Formula & Space group & Case & Theory & Remark & Result & observed \\
\hline
Sn2TiSe4Te2 & C2/m & - & rVV10 & - & lattice parameter along the a axis 13.49 Å; unit-cell parameter b 3.837 Å; lattice parameter c 10.21 Å; crystal density 5.493 g/cm3; mean nearest-neighbour (NN) spacing 2.674 Å; angle between the a and c axes of the conventional cell 101.5 ° & - \\
TiPdS2 & R-3m & - & GGA-PBEsol & - & heat of formation -0.97 eV per atom & - \\
FrScSe$_{2}$ & R$\bar{3}$m, rhombohedral & - & GGA-PBEsol & - & electron band mass 0.48 m_e & - \\
Cu$_{3}$Zn$_{2}$Sb & P$\bar{3}$m1, trigonal & - & OFR2 & - & atomic volume 14.9 Å3/atom & - \\
MgSnCu3Ag & R3m & - & r²SCAN & - & lowest zone-center optical phonon frequency (negative if imaginary) 30.04 cm^-1 & - \\
AlGeO$_{3}$ & P$\bar{3}$1m, trigonal & - & GGA-PBEsol & - & directional harmonic mean hole mass ⟨1/m$_{h}$*⟩⁻¹ 0.644 m_e; Hill shear modulus 70.95 GPa; modulus of elasticity (Hill average) 181.3 GPa; elastic stiffness coefficient c$_{11}$ 310.3 GPa; elastic stiffness coefficient c$_{12}$ 86.83 GPa & - \\
Rb$_{4}$Na$_{2}$AsP & P$\bar{6}$m2, hexagonal & - & GGA-PBEsol & - & atomic volume 34.0 Å3/atom & - \\
Ga$_{3}$Al$_{5}$As$_{4}$P$_{4}$ & R3m, rhombohedral & - & HSE & - & theoretical electronic band gap 1.72 eV & - \\
Sn2InN & R-3m & - & MACE-MPA-0 (machine-learned potential) & - & bulk modulus 46 GPa & - \\
SrPb$_{2}$Br$_{5}$Cl & Cm, monoclinic & - & PET-OMat-S (machine-learned potential) & - & heat of formation -1.53 eV per atom & - \\
CdBe$_{3}$Se$_{3}$Te & R3m, rhombohedral & - & mTASK & - & directional harmonic mean hole mass ⟨1/m$_{h}$*⟩⁻¹ 0.423 m_e & - \\
ZrTaSe2Te2 & P3m1 & - & rVV10 & without LO-TO splitting & highest phonon wavenumber at q = 0 (without LO–TO splitting) 247 cm^-1 & - \\
BaSn2O3 & C2/c & +0.75% shear strain between [001] and [010] & vdW-DF2 & - & strain energy 0.067 meV per atom; shear stress component 0.120 GPa & - \\
Cs$_{6}$OTe$_{2}$ & Fm$\bar{3}$m, cubic & - & GGA-PBEsol & without LO-TO splitting & highest phonon wavenumber at q = 0 (without LO–TO splitting) 245 cm^-1 & - \\
MoTiSe$_{4}$ & P$\bar{6}$m2, hexagonal & - & r²SCAN+rVV10 & - & lowest zone-center optical phonon frequency (negative if imaginary) 22.81 cm^-1 & - \\
ordered Ga$_{0.625}$Al$_{0.375}$N & P3m1, trigonal & - & r²SCAN+rVV10 & - & theoretical electronic band gap 2.93 eV & - \\
Zr$_{3}$CuAu$_{5}$Al$_{3}$ & Imm2, orthorhombic & - & r²SCAN & - & D(E) averaged from about 0.4 eV below to about 0.4 eV above E$_{F}$ 0.285 states/eV per atom & - \\
rhombohedral HgSc4As4Se & R3m & -1.5% [11-20] uniaxial strain & SevenNet-l3i5 (machine-learned potential) & - & strain energy 0.256 meV per atom; uniaxial stress σ (positive in tension) -0.194 GPa & - \\
hcp K & P63/mmc & - & GGA-PBEsol & - & atomic volume 70.9 Å3/atom & K (Im-3m): volume = 72.23 Å³/atom (78 K, diffraction) \\
LiPS & P21/m & - & rSCAN & doubtful: it includes the strain energy of another functional's geometry & heat of formation -0.74 eV per atom & - \\
YMn2Sn2 & I4/mmm & on the lattice of YMn2Ge2 & GGA-PBEsol & - & magnetization M 0.74 μB/atom & - \\
Mo$_{2}$Ge & I4/mmm, tetragonal & - & rVV10 & - & heat of formation 0.09 eV per atom & - \\
In$_{2}$Si$_{2}$Te$_{3}$S$_{3}$ & Cm, monoclinic & - & SevenNet-l3i5+D3(BJ) (machine-learned potential) & - & atomic volume 25.9 Å3/atom & - \\
CsAuH$_{2}$ & R$\bar{3}$m, rhombohedral & - & HSE & - & heat of formation -0.27 eV per atom & - \\